rhombohedral ZnSc2SnO6 [R3, #146] by SevenNet-l3i5 (machine-learned potential) (remark: without LO-TO splitting) -> top zone-centre optical mode 613 1/cm
orthorhombic iron vanadate [Cmmm, #65] by PET-OMat-S (machine-learned potential) (remark: without LO-TO splitting) -> top zone-centre optical mode 729 1/cm
Zr3SiP [Cmcm] by PET-OMat-S (machine-learned potential) (remark: without LO-TO splitting) -> top zone-centre optical mode 459 1/cm
Cr8Ni [I4/mmm] by PET-OMat-S (machine-learned potential) (remark: without LO-TO splitting) -> top zone-centre optical mode 325 1/cm
SrCd2Br6 [C2/m] by SevenNet-l3i5+D3(BJ) (machine-learned potential) (remark: without LO-TO splitting) -> top zone-centre optical mode 180 1/cm
monoclinic Cr3Rh7 [C2/m, #12] by GGA-PBEsol (remark: not the ground state; without LO-TO splitting) -> top zone-centre optical mode 254 1/cm
monoclinic Pd5S [C2/m, #12] by HSE (remark: without LO-TO splitting) -> top zone-centre optical mode 381 1/cm
orthorhombic zirconium germanate [Cmmm, #65] by GGA-PBEsol (remark: without LO-TO splitting) -> top zone-centre optical mode 781 1/cm [experiment: ZrGeO4 (I41/a): highest zone-centre phonon = 802 cm⁻¹ (powder, Raman spectroscopy)]
monoclinic Ti6C3N2 [C2/m, #12] by SevenNet-l3i5 (machine-learned potential) (remark: without LO-TO splitting) -> top zone-centre optical mode 685 1/cm
rock-salt RbF [Fm-3m], +1% uniaxial strain along [001] by GGA-PBEsol (remark: without LO-TO splitting) -> top zone-centre optical mode 153 1/cm [experiment: unstrained RbF (Fm-3m): highest zone-centre phonon = 156 cm⁻¹ (far-infrared reflection)]
trigonal Zn3Hg3S4Te2 [P3m1, #156] by MACE-MPA-0 (machine-learned potential) (remark: without LO-TO splitting) -> top zone-centre optical mode 275 1/cm
monoclinic Eu3Sn2Se2Te3 [C2/m, #12] by MACE-MPA-0 (machine-learned potential) (remark: without LO-TO splitting) -> top zone-centre optical mode 127 1/cm
tetragonal ScAsSb [P4/nmm, #129] by SevenNet-0 (machine-learned potential) (remark: without LO-TO splitting) -> top zone-centre optical mode 139 1/cm
hexagonal La3Pt2AuIn3 [P-62m, #189] by SevenNet-l3i5 (machine-learned potential) (remark: without LO-TO splitting) -> top zone-centre optical mode 138 1/cm
rhombohedral InGa4N3Bi2 [R3m, #160] by MACE-MPA-0 (machine-learned potential) (remark: without LO-TO splitting) -> top zone-centre optical mode 601 1/cm
tetragonal MgLi4P2 [P42/mnm, #136] by MACE-MPA-0 (machine-learned potential) (remark: without LO-TO splitting) -> top zone-centre optical mode 484 1/cm
orthorhombic AgHgF5 [Immm, #71] by SevenNet-0 (machine-learned potential) (remark: doubtful: it relaxed to a cell whose proportions differ from the given one's by over 8%; without LO-TO splitting) -> top zone-centre optical mode 544 1/cm
cubic V6RhGa [Pm-3, #200] by PET-OMAD-S (machine-learned potential) (remark: without LO-TO splitting) -> top zone-centre optical mode 268 1/cm
Zn7BeSe7Te [P3m1] by PET-OMAD-S (machine-learned potential) (remark: without LO-TO splitting) -> top zone-centre optical mode 510 1/cm
tetragonal Pb2SnSiAs4 [I-42m, #121] by PET-MAD-S 1.6 (machine-learned potential) (remark: without LO-TO splitting) -> top zone-centre optical mode 364 1/cm
orthorhombic CClN [Pmmn, #59], at 1.5 GPa by LDA (remark: without LO-TO splitting) -> top zone-centre optical mode 2248 1/cm [experiment: CClN (Pmmn) at ambient pressure: highest zone-centre phonon = 2210 cm⁻¹ (polycrystal, 78 K, Raman)]
rhombohedral InAl4PSb4 [R3m, #160] by MACE-MPA-0 (machine-learned potential) (remark: without LO-TO splitting) -> top zone-centre optical mode 381 1/cm
cubic HfTa [Pm-3m, #221], (001) in-plane biaxial strain of -2.25%, no out-of-plane cell relaxation by r²SCAN (remark: without LO-TO splitting) -> top zone-centre optical mode 152 1/cm
Nb3Pt5 [P4/mmm] by GGA-PBEsol (remark: without LO-TO splitting) -> top zone-centre optical mode 248 1/cm
rhombohedral CaLi4Sb2 [R-3m, #166] by SevenNet-0 (machine-learned potential) (remark: without LO-TO splitting) -> top zone-centre optical mode 345 1/cm
trigonal Mg4STe3 [P3m1, #156] by PET-OMat-S (machine-learned potential) (remark: without LO-TO splitting) -> top zone-centre optical mode 354 1/cm
orthorhombic InAlPSb [Pmc21, #26] by GGA-PBEsol (remark: without LO-TO splitting) -> top zone-centre optical mode 379 1/cm
tetragonal WRu3CoSi5 [P4mm, #99] by GGA-PBEsol (remark: without LO-TO splitting) -> top zone-centre optical mode 455 1/cm
tetragonal CsTlLi2Br4 [I-42m, #121] by SOGGA (remark: without LO-TO splitting) -> top zone-centre optical mode 260 1/cm
tetragonal Ni2AgCuIn8 [P422, #89] by PET-OMat-S (machine-learned potential) (remark: without LO-TO splitting) -> top zone-centre optical mode 183 1/cm
tetragonal SrPtCd6 [P4/mmm, #123] by MACE-MPA-0 (machine-learned potential) (remark: without LO-TO splitting) -> top zone-centre optical mode 136 1/cm
trigonal AuCo2InSn4 [P-3m1, #164] by MACE-MPA-0 (machine-learned potential) (remark: without LO-TO splitting) -> top zone-centre optical mode 206 1/cm